r2SCAN run on K3BP2 (C2/c, no. 15) finished: volume = 29 Å3/atom; vs measured: volume 29.20 Å³/atom (diffraction)
r2SCAN run on Pd9Cu7 (Pm-3m) finished: heat of formation = -0.1 eV atom⁻¹
r²SCAN+U+rVV10 run on CoBr2·2H2O (C2/m) finished: magnetization M = 0.0 μB/atom
r2SCAN run on OsZr2B6 (Pbam, no. 55), spin-restricted finished: volume = 10 Å3/atom
r2SCAN run on AgHf2 (I4/mmm, no. 139) finished: heat of formation = -0.1 eV atom⁻¹
r²SCAN+rVV10 run on PtAcSb (P63/mmc, no. 194) finished: heat of formation = -1.3 eV atom⁻¹
PBE run on MnSiB (Pmn21, no. 31), spin-restricted finished: heat of formation = -0.1 eV atom⁻¹
PBE run on Cr2AlCoO6 (R3, no. 146) finished: volume = 9 Å3/atom
r²SCAN+rVV10 run on HgLi2SBr2 (Cmc21, no. 36) finished: magnetization M = 0.0 μB/atom
r2SCAN run on cubic perovskite SrCoO3 (Pm-3m) finished: maximum on-site magnetic moment = 2.17 μB, μ_0M_s = 0.60 T, modulus of the electron spin polarization P(EF) = 64 %; vs measured: ordered moment 2.1 μB (cubic perovskite, polycrystal, for Co, electrochemical synthesis), net moment 0.5 μB/atom (on a bulk sample)
PBE run on NaInTe2 (I4/mcm) finished: heat of formation = -0.6 eV atom⁻¹
r²SCAN+rVV10 run on Mn2Bi2Se5 (P-3m1, no. 164) finished: Se p-orbital contribution to the top of the valence band = 76 %
PBE run on Y2Ti5GaGe2 (I4/mmm) finished: magnetization M = 0.1 μB/atom
r2SCAN run on FeTh2LaSb6 (C2, no. 5) finished: magnetization M = 0.0 μB/atom
r2SCAN run on Y2Se3S (Pc) finished: calculated density = 5.49 g/cm³, E_compound − E_competing phases = 54 meV/atom, cohesion energy = 4.97 eV atom⁻¹
PBE run on ZnK2O2 (Ibam, no. 72) finished: volume = 18 Å3/atom
r2SCAN run on MgSr2H6 (P-3m1, no. 164) finished: magnetization M = 0.0 μB/atom
r2SCAN run on SrCuCrS3 (Cmcm) finished: volume = 19 Å3/atom
r2SCAN run on AgIrTe2 (Fd-3m) finished: magnetization M = 0.0 μB/atom
r2SCAN run on Hg2I3Br (R3m, no. 160) finished: calculated electronic band gap = 2.1 eV
DD-r²SCANH with spin-orbit coupling run on BiSrRb (Pnma, no. 62) finished: calculated electronic band gap = 1.5 eV
PBE run on potassium trifluorozincate fluoroperovskite finished: heat of formation = -2.5 eV atom⁻¹
r²SCANh run on BaSr3S4 (Pm-3m) finished: volume = 29 Å3/atom
r2SCAN run on Li2ZnSiO4 (P-42m) finished: calculated density = 3.54 g/cm³, cohesion energy = 5.04 eV atom⁻¹